Computed values

r²SCAN predicts that tetragonal Sc₂CoZn intermetallic (P4/mmm, No. 123) has a mean atomic volume of 17 Å3/atom.

r2SCAN+U predicts that triclinic Fe₃₂O₃₅ (iron oxide) (P1, No. 1) has a mean atomic volume of 10 Å3/atom.

r²SCAN gives tetragonal BaLa₂PtO₅ (barium lanthanum platinum oxide) (P4/mbm, No. 127) a mean atomic volume of 16 Å3/atom. Experimentally, BaLa2PtO5 (P4/mbm) has a volume of 15.73 Å³/atom (diffraction).

r²SCAN gives orthorhombic BaIO₂Sb (Cmcm, No. 63) a mean atomic volume of 25 Å3/atom.

r2SCAN+U gives LiGdMo2O8 (I-4) a mean atomic volume of 12 Å3/atom.

r²SCAN predicts that Gd3InO6 (Ia-3) has a mean atomic volume of 15 Å3/atom.

r2SCAN+U gives trigonal SrMn₂F₆ (strontium manganese fluoride) (P3̄1m, No. 162) a mean atomic volume of 15 Å3/atom.

r²SCAN gives monoclinic MnFeSi₂ (manganese iron silicide) (P2₁, No. 4) a mean atomic volume of 11 Å3/atom.

rev-vdW-DF2 gives trigonal PdThS₂ (palladium thorium sulfide) (P3m1, No. 156) a mean atomic volume of 23 Å3/atom.

r2SCAN+U predicts that rhombohedral Cu₃MgFe₂O₈ (copper magnesium iron oxide) (R3̄m, No. 166) has a mean atomic volume of 10 Å3/atom.

r2SCAN+U gives orthorhombic AlCrF₅ (aluminum chromium fluoride) (Immm, No. 71) a mean atomic volume of 12 Å3/atom.

r2SCANh gives Pb3GeO5 (P21) a mean atomic volume of 17 Å3/atom. Experimentally, it has a volume of 16.69 Å³/atom (diffraction).

r2SCAN+U gives VSi2O6 (C2/c) a mean atomic volume of 11 Å3/atom.

r²SCAN predicts that tetragonal ThHg₂Sn intermetallic (I4/mmm, No. 139) has a mean atomic volume of 26 Å3/atom.

r²SCAN predicts that orthorhombic CrCoIr₂ intermetallic (Pmmn, No. 59) has a mean atomic volume of 13 Å3/atom.

r²SCAN gives CuZnCr4Se8 (F-43m) a mean atomic volume of 20 Å3/atom.

r²SCAN predicts that WC-type vanadium mononitride (P6̄m2, No. 187) has a mean atomic volume of 8 Å3/atom. In experiments on VN (Fm-3m), the volume is 8.77 Å³/atom (diffraction).

HSE06 predicts that triclinic tetravanadium heptoxide (P1̄, No. 2) has a mean atomic volume of 10 Å3/atom. Experimentally, it has a volume of 10.04 Å³/atom (diffraction).

r²SCAN predicts that cubic ordered W₀.₂₅Mo₀.₇₅ (Fm3̄m, No. 225) has a mean atomic volume of 16 Å3/atom.

HSE06 predicts that tetragonal sodium lanthanum oxide (I4₁/amd, No. 141) has a mean atomic volume of 16 Å3/atom.

r²SCAN gives orthorhombic RbDy₂CuSe₄ (rubidium dysprosium copper selenide) (Cmcm, No. 63) a mean atomic volume of 26 Å3/atom. As measured, it has a volume of 25.94 Å³/atom (diffraction).

r²SCAN predicts that Ti2TcCo (Fm-3m) has a mean atomic volume of 14 Å3/atom.

r²SCAN gives CuCdVO4 (Cmcm) a mean atomic volume of 12 Å3/atom. Experiment gives it a volume of 12.72 Å³/atom (diffraction).

r²SCAN predicts that orthorhombic caesium ruthenate (Pnma, No. 62) has a mean atomic volume of 23 Å3/atom.

r²SCAN predicts that orthorhombic Pr₄CoSn₈ intermetallic (Pmm2, No. 25) has a mean atomic volume of 27 Å3/atom.

r2SCAN+rVV10 predicts that orthorhombic lead(II,IV) oxide (Pbam, No. 55) has a mean atomic volume of 16 Å3/atom. In experiments on Pb3O4 (P42/mbc), the volume is 18.20 Å³/atom (293 K, diffraction).

HSE06 gives zircon-type praseodymium chromate(V) a mean atomic volume of 15 Å3/atom. Measurements on PrCrO4 (I41/amd) find a volume of 14.45 Å³/atom (diffraction).

r²SCAN predicts that Ca2RhIrO6 (C2/m) has a mean atomic volume of 11 Å3/atom.

r2SCAN+rVV10 predicts that orthorhombic Sr₂PdO₃ (strontium palladium oxide) (Immm, No. 71) has a mean atomic volume of 15 Å3/atom. Experiment gives it a volume of 15.10 Å³/atom (diffraction).

r2SCAN+rVV10 predicts that tetragonal AgMg₂GaTe₄ (silver magnesium gallium telluride) (I4̄2m, No. 121) has a mean atomic volume of 32 Å3/atom.

r²SCAN gives Ca3Ti2O7 (Cmc21) a mean atomic volume of 12 Å3/atom.

r²SCAN gives tetragonal Ti₂MoTl intermetallic (P4/mmm, No. 123) a mean atomic volume of 18 Å3/atom.